Calculated properties

hexacelsian (Al2BaSi2O8) in P-3, no. 147 by HSE06@PBE => computed VBM–CBM gap 6.76 eV
niccolite (NiAs), under an applied pressure of 5 GPa by PBEsol => relative volume change -2.962 %
Ti5ZrN6 in C2/m, no. 12, under uniaxial strain of +0.5% in the [100] direction by PBEsol => DOS near E_F (about ±0.4 eV) 0.410 states/eV per atom, energy difference ΔE with respect to the unstrained lattice 0.303 meV per atom, uniaxial stress σ (positive in tension) 2.112 GPa
C14 Os2Y in P63/mmc, no. 194, (0001) biaxial strain, ε = -4.5% by LDA => DOS near E_F (about ±0.4 eV) 0.689 states/eV per atom, energy difference ΔE with respect to the unstrained lattice 100.7 meV per atom, average in-plane normal stress (+ tensile, − compressive) -23.19 GPa
HfZrO4 in P-4m2, +1.6% uniaxial strain along [001] by GW (G0W0 from LDA) => computed VBM–CBM gap 6.17 eV
In2TeSe in R3m, no. 160 by HSE06@PBE (remark: doubtful: the gap is so narrow that the bands may be crossed or inverted) => computed VBM–CBM gap 0.12 eV
Nb4HfN5 in Immm, no. 71 by r²SCAN+rVV10 => DOS near E_F (about ±0.2 eV) 0.337 states/eV per atom
FeSeO4 in Cmcm, no. 63 by PBEsol (remark: not the ground state) => heat of formation -0.91 eV atom⁻¹
Zn2SrAs2 in P-3m1, no. 164 by MACE-MPA-0 (machine-learned potential) => heat of formation -0.67 eV atom⁻¹
Ni3TeO6 in R3, no. 146, magnetic moments reversed on every other (10-10) plane by mBJ => highest spin magnetic moment among all atomic sites 1.807 μB [measured: Ni3TeO6 (R3): ordered moment 1.93 μB (for Ni, 1.5 K, neutron powder diffraction)]
Al2LuLaO6 in R32, no. 155, (0001) biaxial strain, ε = +2.4% by MACE-MPA-0 (machine-learned potential) => average volume per atom 11.0 Å³ per atom
Co3N in P6322 by PBEsol => average volume per atom 9.2 Å³ per atom
CaF2-type CoSi2, +4.5% [001]/[110] shear strain by PBE => DOS near E_F (about ±0.2 eV) 0.358 states/eV per atom, average Fermi velocity 7.110 10⁵ m/s, energy difference ΔE with respect to the unstrained lattice 7.511 meV per atom, shear stress 3.994 GPa
Sb2S3, sheet, +1% biaxial strain in its plane by r²SCAN+D4 => computed VBM–CBM gap 1.60 eV
AlInN2 in Pmn21, no. 31 by HSE06@PBE => computed VBM–CBM gap 2.18 eV [measured: Al0.5In0.5N (alloy, wurtzite, P63mc): optical gap 2.56 eV (film, sputtered on sapphire, degenerate n-type 10^20-10^21 cm-3, Burstein-Moss shifted)]
Ag2Hg in P6/mmm by PBE+D3(BJ) => elastic constant C33 178.1 GPa, elastic constant C44 4.35 GPa, ν (Hill average) 0.420